Simulation summary

At the LDA level, Cd4PbSe5 (C2/m) shows a heat of formation of -0.50 eV atom⁻¹.

At the GFN1-xTB (tight binding) level, Mo3TaS8 (Imm2) (uniaxial [010] strain of -1%) shows an electronic density of states near the Fermi level (within about 0.4 eV) of 0.320 states/eV per atom.

At the r2SCAN level, VTiLa2O6 (Fm-3m) shows a calculated band-gap energy of 0.00 eV.

According to PBE, NiPtGe2 (Pmc2_1) (uniaxial [001] strain of -1%) has a d_max from Pt to its first coordination shell of 2.955 angstrom and an average strain perpendicular to the loading direction of 0.393 %.

At the SCAN level, InGaAl2O6 (R3) (-3.6% biaxial strain in the (0001) plane, other dimensions held) shows a harmonic mean of the directional hole effective masses of 2.517 m_0.

According to r2SCAN, Tl3SbS3 (R3m) (uniaxial [11-20] strain of +1.5%) has an ε(0) of 20.5.

According to PBEsol, YBi2 (Cmce) (+3.6% shear strain between [001] and [100]) has a calculated band-gap energy of 0.00 eV.

At the r²SCAN+rVV10 level, Sn2PbSiO8 (P2) shows a calculated direct gap E_g,dir of 1.577 eV.

According to LDA, PdCo2 (P-3m1) (+1.5% (0001) biaxial strain) has a lattice strain Δd/d_0 of the (0001) planes of -0.999 %.

According to LDA, InGa2P3 (Imm2) (on the lattice of InGa2As3) has a mean nearest-neighbour distance of 2.451 angstrom and an average nearest-neighbor distance at the 4-coordinate P site of 2.492 angstrom.

According to PET-OMAD-S (machine-learned potential), W2Si3C5 (R3m) has a K_0 of 230 GPa.

At the PBE level, ZnMg2O3 (P-3m1) (under biaxial strain of +2.4% in the (0001) plane, other dimensions fixed) shows a harmonic mean of the directional hole effective masses of 1.124 m_0, an E(ε) − E(0) of 13.40 meV atom⁻¹ and a mean in-plane stress σ_∥ (positive = tensile) of 8.591 GPa.

At the r2SCAN level, Ir3Hf (Pm-3m) shows an electronic density of states near the Fermi level (within about 0.2 eV) of 0.644 states/eV per atom and a mean Fermi velocity ⟨v_F⟩ of 5.087 10⁵ m/s.

According to PET-MAD-S 1.6 (machine-learned potential), GaBPSb (P3m1) (under biaxial strain of +1.6% in the (10-10) plane, other dimensions fixed) has a lowest zone-centre optic mode frequency (negative when imaginary) of 86.45 cm⁻¹.

According to r2SCAN, VAu4O4 (I-42m) has a calculated band-gap energy of 0.00 eV.

At the rev-vdW-DF2 level, Sr2NbTiO6 (P4/mmm) (-1.5% biaxial strain in the (110) plane) shows a calculated band-gap energy of 0.00 eV.

At the r2SCAN level, WSnNa2O6 (R-3) shows a m_e* of 0.68 m_0.

At the LAK level, a two-dimensional (2D) nanosheet of TiZrHfSe6 shows an ionization energy of 5.93 eV.

At the PBEsol level, WRu2N3 (P-6m2) shows a calculated band-gap energy of 0.00 eV.

According to PBEsol, nordenskiöldine (CaB2SnO6) (pressure: 3 GPa) has a calculated direct gap E_g,dir of 4.404 eV.

According to PET-OMat-S+D3(BJ) (machine-learned potential), Sc2AlN3 (I4/mmm) (-1.2% biaxial strain in the (110) plane) has a lowest zone-centre optic mode frequency (negative when imaginary) of 26.67 cm⁻¹.

According to PET-OMat-S (machine-learned potential), zinc-blende Si0.5Ge0.5 has a volume per atom of 22.0 Å^3/atom.

At the PET-OMat-S (machine-learned potential) level, β-tin (+1% (110) biaxial strain) shows a volume per atom of 28.8 Å^3/atom. In the lab, unstrained Sn (I41/amd) shows a volume of 27.05 Å³/atom (diffraction).

According to HSE06@PBE, a two-dimensional (2D) nanosheet of SnGeSeTe (uniaxial Δa/a_0 = +1%, with a the shortest lattice vector) (remark: doubtful) has an electron affinity (EA) of 3.93 eV.

According to PBEsol, Li2VBiO6 (R3) has a calculated band-gap energy of 1.18 eV.

At the PBEsol level, CrMoCN (P3m1) (+2% biaxial strain in the (0001) plane, other dimensions held) shows a density of states at the Fermi level of 0.747 states/eV per atom, a mean Fermi velocity ⟨v_F⟩ of 2.154 10⁵ m/s, a spin polarization around the Fermi energy of 46.69 %, a maximum atom-resolved spin moment of 0.840 μB, an E(ε) − E(0) of 11.65 meV atom⁻¹ and a mean in-plane stress σ_∥ (positive = tensile) of 8.169 GPa.

At the PBEsol level, ordered CdSe0.25Te0.75 (P3m1) shows a m_e* of 0.05 m_0.

At the PBEsol level, TiSiC2 (P3m1) (-1.5% biaxial strain in the (11-20) plane) (remark: doubtful: the k-points may have missed a band edge, or a crossing of bands) shows a m_e* of 0.84 m_0.

According to WC, Zn5S3SeTe (Imm2) (-1.5% biaxial strain in the (001) plane, other dimensions held) (remark: doubtful) has a harmonic mean of the directional hole effective masses of 0.457 m_0.

At the PBE level, BiAlAg2Co2 (P3m1) shows a mass density of 8.508 g/cm3, a mean nearest-neighbour distance of 2.539 angstrom, a lattice constant a of 4.058 angstrom, a lattice parameter c of 7.796 angstrom and an average nearest-neighbor distance at the 4-coordinate Bi site of 2.838 angstrom.

At the PBEsol level, Al2ScIn3N6 (P31m) shows a harmonic mean of the directional hole effective masses of 0.554 m_0.

At the AM05 level, Sc2GeSiO7 (Cm) shows a calculated band-gap energy of 4.35 eV.